Within r²SCAN+D3(BJ), Hf2ZrTaSe8 (P2/m) (remark: doubtful) is found to have a density of states within about 0.4 eV of the Fermi level of 0.241 states/eV per atom. rock-salt CaTe (Fm-3m) (-2% uniaxial strain along [001]) was studied in WC, where its calculated band gap equals 1.3 eV. In experiments on unstrained CaTe (Fm-3m), the optical gap is 4.1 eV.